Computed values

Crystal; Symmetry; System; Theory; Remark; Result; measured
YSbO4; P21/c; -; mTASK; -; hole conductivity effective mass (directional harmonic mean) 2.574 m₀; -
SrCaZnAs₂; Cmc2₁; -; rev-vdW-DF2; doubtful: it includes the strain energy of another functional's geometry; ΔH_f -1.03 eV per atom; -
zinc silicon arsenide (ZnSiAs₂); R3m; at 1.5 GPa; HSE06; -; calculated bandgap 0.00 eV; ZnSiAs2 (I-42d) at ambient pressure: band gap = 1.7 eV
Mg₅VO₆; C2/m; -; LDA; doubtful; hole conductivity effective mass (directional harmonic mean) 4.726 m₀; -
monoclinic barium carbonate; P2₁/m; at 12 GPa; r2SCAN; without LO-TO splitting; highest phonon wavenumber at q = 0 (without LO–TO splitting) 1494 cm^-1; BaCO3 (Pnma) at ambient pressure: highest zone-centre phonon = 1520 cm⁻¹ (unpolarised Raman)
PtAu₂Zn; Cmm2; -; r²SCAN+D3(BJ); -; calculated bandgap 0.00 eV; -
HfTiCoNi; Amm2; -; r2SCAN; -; calculated bandgap 0.00 eV; -
CoAlCu; I4mm; -; r2SCAN; -; "transverse acoustic velocity v_T in polycrystalline form 3.482 km/s; θ_D^el 511.3 K"; -
BaSrMgAs2; Cmc21; at 1 GPa; HSE06; -; calculated bandgap 1.50 eV; -
In₂N; R3̄m; -; r²SCAN+D3(BJ); -; ΔH_f 0.17 eV per atom; -
Ba2AlIn3Se4Te4; Pm; -; PBEsol; doubtful; average electron effective mass 0.36 m₀; -
Sr₃Ca₂Bi₂O₂; P4̄m2; -; PBEsol; -; mean atomic volume 26.3 A^3/atom; -
Al₄PAs₂Sb; I4̄2m; -; HSE06; -; calculated lowest direct band-gap energy E_dir 1.819 eV; -
RuAl₂; Cmcm; -; rSCAN; -; N(E) within ~0.2 eV of E_F 0.329 states/eV per atom; -
La₂YRh₃C₆; C2; -; SevenNet-l3i5 (machine-learned potential); -; "G_VRH 50.34 GPa; VRH-averaged elastic modulus E 134.1 GPa; max. Γ phonon freq. (computed cell) 1428 cm^-1; formation energy referenced to the Amm2 phases of YRhC₂ and LaRhC₂ 6.467 meV atom⁻¹; ν_H 0.332; polycrystalline longitudinal elastic wave velocity v_l 5.324 km/s"; -
Fr₂MoOCl₅; I4mm; -; PBEsol+SOC; -; "highest spin moment of any atom 0.804 μ_B; maximum absolute m_orb over all atomic sites 0.035 μ_B"; -
La2Ga2Te3Se; Pm; -; PET-OMat-S (machine-learned potential); -; ΔH_f -1.19 eV per atom; -
CdAl₄As₄Se; R3m; -; LDA; -; hole conductivity effective mass (directional harmonic mean) 0.255 m₀; -
Y₂LuAlO₆; R3̄; -; PET-OMat-S (machine-learned potential); -; bulk modulus B_0 135 GPa; -
MgHg₃ZnTe₅; R3m; at 1.5 GPa; r²SCAN+D3(BJ)-ATM; -; calculated lowest direct band-gap energy E_dir 0.313 eV; -
Ta₂NiAl₃; P6₃/mmc; at 10 GPa; r²SCAN+rVV10; -; N(E) within ~0.4 eV of E_F 0.383 states/eV per atom; -
L21 ZrPd₂In; -; -; LDA+SOC; -; calculated bandgap 0.00 eV; band gap = 0 eV (Heusler, a metal, no gap)
Mg₄SSe₃; Pm3̄m; -1.6% uniaxial strain parallel to [110]; PET-OMAD-S (machine-learned potential); -; "orientation-averaged phonon thermal conductivity at 300 K 7.785 W/m·K; average κ_L at 300 K (isotopically pure) 7.938 W/m·K"; -
MoSi2-type Au2Al; I4/mmm; +1.6% uniaxial strain along [110]; r2SCAN; -; lowest optical-branch frequency at the BZ center (negative for an imaginary mode) 81.02 cm^-1; -